Computed values

| crystal | space group | system | functional | remark | result | experiment |
|---|---|---|---|---|---|---|
| Bi2OSF2 | Pmc21 | Sn substituting for Bi (7-fold site), site fraction 1/8 | DFT (LDA) | - | theoretical maximum gap around the Fermi energy 0.997 eV; theoretical E_gap (HOMO-LUMO) 0.207 eV | - |
| platinum(IV) sulfide | Fd-3m | neutral S vacancy, 24-atom supercell | TPSS | - | theoretical maximum gap around the Fermi energy 0.644 eV; theoretical E_gap (HOMO-LUMO) 0.644 eV | undoped PtS2 (P-3m1): band gap 0.7 eV (powder, quoted from Hulliger) |
| grattarolaite (Fe3PO7) | - | - | B3LYP | not the ground state | theoretical maximum gap around the Fermi energy 3.077 eV; theoretical E_gap (HOMO-LUMO) 3.077 eV; maximum spin magnetic moment on a single atom 4.187 μ_B | ordered moment 4.3 μB (rhombohedral, non-centrosymmetric, powder, for Fe) |
| In2GaP3 | R3 | - | HISS | - | theoretical maximum gap around the Fermi energy 1.875 eV; theoretical E_gap (HOMO-LUMO) 1.875 eV | - |